Simulation summary

We ran mBEEF on L10-ordered MnIr and found that its volume is 13.1 Å³/atom. Experimentally, it has a volume of 13.53 Å³/atom (diffraction). When CuAg2Co3 (C2/m, monoclinic) is calculated with GGA-PBEsol, the density of states within about 0.2 eV of the Fermi level is 0.841 states/eV per atom, the spin polarisation near the Fermi level is -61.35 %, the shear modulus (Hill average) is 61.24 GPa, the Young's modulus (Hill average) is 163.1 GPa, the largest spin moment on one atom is 1.713 μB and the Poisson's ratio (Hill average) is 0.332. When ordered Hf0.75Ti0.25Ir (Imm2, orthorhombic) is calculated with r²SCAN (remark: without LO-TO splitting), the highest zone-center phonon frequency is 242 cm-1. We ran r²SCAN on Ga6Sb3Se2S (C2/m, monoclinic) and found that its calculated band gap is 0.00 eV. When KLu2NbO6 (R3) is calculated with GGA-PBEsol, the shear modulus (Hill average) is 53.51 GPa, the Young's modulus (Hill average) is 140.3 GPa, the elastic constant C11 is 223.2 GPa, the elastic constant C12 is 111.6 GPa and the elastic constant C13 is 72.25 GPa. When GaPbTlF6 (P3, trigonal) is calculated with PET-MAD-S 1.6 (machine-learned potential), the formation energy is -2.61 eV/atom. We ran rVV10 on MoW2S6 (Cm, monoclinic) (biaxial ε_∥ = -1.2%, (001) plane) and found that its calculated band gap is 0.86 eV. When Pd3Co (P4/mmm, tetragonal) (ε_biax = +2% in the (001) plane, all other strains zero) is calculated with LDA, the net magnetic moment is 0.71 μB/atom. When unstrained Pd3Co (phase not stated) is measured, the saturation moment per atom is 0.85 μB (extrapolated to 0 K and infinite field, magnetic induction).